Computed values

According to PBEsol+DMFT, monoclinic MnRe2FeB4 (Pm, monoclinic) has a largest long-lived d-shell local moment in the paramagnetic state of 1.615 μB and a maximum short-time (τ = 0) d-shell moment of 2.400 μB.
At the r2SCAN meta-GGA level, orthorhombic YCu3AgZn2 (Fmm2, orthorhombic) shows a formation energy of -0.20 eV atom⁻¹.
At the vdW-DF-cx level, tetragonal TiMoPt6 (P4/mmm, tetragonal) (remark: doubtful: it includes the strain energy of another functional's geometry) shows a formation energy of -0.48 eV atom⁻¹.
According to MACE-MPA-0 (machine-learned potential), Y2Sc2Se3S (Pm) has a formation energy of -1.76 eV atom⁻¹.
At the HISS level, orthorhombic Ta3Ir4Cu (Pmmm, orthorhombic) (remark: without LO-TO splitting) shows a top zone-centre optical mode of 206 cm^-1.
At the r2SCAN meta-GGA level, tetragonal ordered Al0.5Ga0.5N (P-4m2, tetragonal) (superlattice with a 3 + 3 repeat) shows a calculated band-gap energy of 3.09 eV.
According to HSE06 hybrid DFT, tetragonal MnCo2CuN (P4/mmm, tetragonal) has a softest optical mode frequency at q = 0 (negative if unstable) of 156.1 cm^-1.
At the DFT-LDA level, MgScNO (P4/mmm) (+1.2% uniaxial strain along [001]) shows an energy relative to the unstrained structure of 1.413 meV per atom and a stress along the uniaxial loading direction (positive for tension) of 3.833 GPa.
At the evGW0@r2SCAN level, rhombohedral SrYInSnO6 (R3, rhombohedral) shows a calculated band-gap energy of 4.33 eV.
According to vdW-DF-cx, tetragonal Ni5BiTe2 (I4/mmm, tetragonal) has an electronic density of states near the Fermi level (within about 0.2 eV) of 0.736 states/eV per atom.
According to rigid-ion Morse (force field), trigonal Ba2SrO3 (P-3m1, trigonal) has an elastic constant C44 of 49.24 GPa, a Poisson's ratio νH in the Hill approximation of 0.279, a longitudinal sound velocity vl (polycrystalline) of 4.259 km s⁻¹, a S-wave velocity of the polycrystalline material of 2.357 km s⁻¹ and a Debye characteristic temperature from elastic data of 290.7 K.
According to r2SCAN meta-GGA, Pb2SnZnS4 (Pm) (remark: without LO-TO splitting) has a top zone-centre optical mode of 314 cm^-1.
According to AM05, hexagonal Ti4InGeC2 (P-6m2, hexagonal) (remark: doubtful: it includes the strain energy of another functional's geometry) has a formation energy of -0.83 eV atom⁻¹.
According to r2SCAN meta-GGA, Li4HF3 (Pm-3m) (+2.25% shear strain between [110] and [001]) has a low-frequency dielectric constant of 9.2.
At the EV93 level, monoclinic Mg6TeS5 (Pm, monoclinic) shows an average ε∞ of 3.985 and a directionally averaged long-wavelength refractive index of 1.996.
According to r2SCAN meta-GGA, tetragonal CsRbH2I4 (I422, tetragonal) has an average electron effective mass of 0.70 mₑ.
At the DFT (PBEsol) level, orthorhombic CdBe4S2Se3 (Imm2, orthorhombic) (uniaxial [010] strain of +3%) shows a calculated minimum direct band gap of 1.974 eV.
According to r2SCAN meta-GGA, trigonal Cs2LiInCl6 (P-3m1, trigonal) (uniaxial [1-100] strain of +0.75%) (remark: without LO-TO splitting) has a top zone-centre optical mode of 342 cm^-1. When unstrained Cs2LiInCl6 (R-3m) is measured, the highest zone-centre phonon is 321 cm⁻¹ (powder, Raman).
At the HSE06 hybrid DFT level, rhombohedral CdNiC2O6 (R-3, rhombohedral) shows a magnetization M of 0.20 Bohr magnetons per atom.
According to LAK, tetragonal PbGe3 (P-4m2, tetragonal) (at the lattice parameters of SnGe3) has an electronic density of states near the Fermi level (within about 0.2 eV) of 0.059 states/eV per atom.
According to rVV10, tetragonal NbF4 (niobium(IV) fluoride) (I4/mmm, tetragonal) (remark: doubtful: it relaxed to a cell whose proportions differ from the given one's by over 8%) has an electronic density of states near the Fermi level (within about 0.4 eV) of 0.646 states/eV per atom.
According to HSE06 hybrid DFT, monoclinic Ba3SrCd2S6 (Cm, monoclinic) has a calculated band-gap energy of 3.05 eV.
At the DFT (PBEsol) level, tetragonal SrRuRhP2 (I-4m2, tetragonal) shows an elastic constant C33 of 93.96 GPa, an elastic constant C44 of 26.46 GPa, a ħω_p (directional average) of 3.765 eV, a free-carrier plasma energy in the ab plane of 4.016 eV, a Drude plasma energy ħω_p along the c axis of 3.206 eV and an orientation-averaged ρλ product of 18.49 10⁻¹⁶ Ω m².
At the DFT (PBEsol) level, HfPd2O6 (P-31m) shows a formation energy of -1.41 eV atom⁻¹.